TiCa2SiO6 in P4/mmm, [110] axis strained uniaxially by -0.5%; DFT-PBE; electron effective mass 0.54 m_e
La4Sb3 in I-43d, -0.8% uniaxial strain along [111]; PW91; density of states within about 0.4 eV of the Fermi level 0.889 states/eV per atom
ordered MgSn0.5Ge0.5N2 in Pc, under biaxial strain of +1.5% in the (100) plane; PET-MAD-S 1.6+D3(BJ) (machine-learned potential); energy relative to the unstrained cell 4.971 meV/atom; mean in-plane stress, positive in tension 4.151 GPa
Rh11Fe4Y5B4 in P4/mmm; DFT-PBE; lattice constant a 4.119 Å; lattice constant c 20.82 Å
Ga2InScO6 in R3, +1.5% biaxial (0001) strain at constant perpendicular cell length; DFT-PBEsol; electron effective mass 0.27 m_e
WNbO5 in Pmmm; DFT-PBE (remark: doubtful: it includes the strain energy of another functional's geometry); formation energy -2.35 eV/atom
Ti3SrBa2O9 in P4mm; rigid-ion Morse (force field) (remark: doubtful); volume 12.6 Å³/atom
Ta2TiCN2 in P-6m2; DFT-PBEsol; density 11.81 g/cm³; mean distance to the nearest neighbour 2.193 Å; lattice constant a 2.950 Å; lattice constant c 8.396 Å; mean distance from the Ta site to its 6 nearest neighbours 2.222 Å
ordered Ga0.25Al0.75P in Cm; GFN1-xTB (tight binding); volume 21.7 Å³/atom
Co3Au3Sn2 in R3m; DFT-PBEsol; magnetic moment 0.49 μB/atom
CuAu-ordered In0.5Ga0.5Sb in P-4m2; RPBE; lowest optical phonon at the zone centre (negative if imaginary) 46.07 cm⁻¹
trinickel tellurate in R3; DFT (LDA) (remark: doubtful: it includes the strain energy of another functional's geometry); formation energy -1.09 eV/atom [measured: formation enthalpy -1265 kJ/mol (powder, 298 K, transpiration vapour pressure)]
Ti2TaAg3 in P4/mmm; SevenNet-l3i5 (machine-learned potential) (remark: without LO-TO splitting); highest zone-center phonon 213 cm-1
ZrWS4, 2D form, uniaxially strained in-plane by +1%, normal to a shortest lattice vector; DFT-PBE; computed band gap 0.00 eV
GeSc2Te4 in I-4m2; B3LYP; computed band gap 1.37 eV
dilithium manganese silicate in Fmm2, under biaxial strain of -1% in the (100) plane; DFT-PBEsol; largest spin moment on one atom 4.334 μB; energy relative to the unstrained cell 1.330 meV/atom; mean in-plane stress, positive in tension -1.712 GPa